First-principles data

[DFT-r2SCAN] HgZn17PdTe18 (010) surface (space group Pmn2_1, orthorhombic): ionisation energy = 4.87 eV
[r2SCAN+U] WO2 (100) surface (space group Pna2_1, orthorhombic): ionisation energy = 4.65 eV
[r2SCAN+rVV10] BiSbSe3 (space group R3m): density = 6.69 g cm⁻³, formation energy with respect to competing phases = 14 meV per atom, energy of cohesion = 3.04 eV atom⁻¹
[r2SCAN+D4] GeSe (space group Pnma, orthorhombic), non-spin-polarized: density = 4.90 g cm⁻³; vs measured: GeSe (orthorhombic, Pnma): density = 5.6 g/cm³ (298 K)
[DFT-r2SCAN] PaPd6Pb (space group P4/mmm, tetragonal): total magnetic moment per atom = 0.00 Bohr magnetons per atom
[DFT-r2SCAN] KNbN2 (space group P3_121, trigonal): total magnetic moment per atom = 0.00 Bohr magnetons per atom
[DFT-r2SCAN] VPt2N (space group R3m): total magnetic moment per atom = 0.00 Bohr magnetons per atom
[DFT-r2SCAN] TaN (space group P-6m2): mean atomic volume = 11.3 Å³ per atom; vs measured: TaN (P6/mmm): volume = 11.31 Å³/atom (diffraction)
[DFT-r2SCAN] ordered ZnGeAs1.5P0.5 (space group C2, monoclinic): ΔE_f = -0.24 eV atom⁻¹
[DFT-r2SCAN] ScHf2N2 (space group Immm): modulus of rigidity (G) = 113 GPa, Young's modulus = 281 GPa
[DFT-r2SCAN] HfPO3N (space group P4_1, tetragonal): bulk modulus K = 228 GPa
[DFT-r2SCAN] CsCl-type LiAu (space group Pm-3m), elements: metals: ΔE for the lowest-energy site swap of two unlike atoms = 1.03 eV
[r2SCAN+rVV10] Li2W5S12 (space group P2, monoclinic): modulus of rigidity (G) = 17 GPa, Young's modulus = 44 GPa
[DFT-r2SCAN] PrPtGa2 (112) surface (space group Cmcm, orthorhombic): work function Φ = 3.69 eV
[r2SCAN+rVV10] RbTa7Mo2N10 (space group Amm2, orthorhombic): degree of elongation of the equilibrium particle shape = 1.14, degree of flatness of the equilibrium particle shape = 19.13, dominant facet family's share of the equilibrium crystal shape (ECS) area = 92 %, area-averaged γ of the equilibrium crystal shape (ECS) = 0.33 J m⁻², particle sphericity from the Wulff construction = 0.29
[DFT-r2SCAN] Co9Ga8Sb2 (space group P-1), (-111) surface: work function Φ = 4.61 eV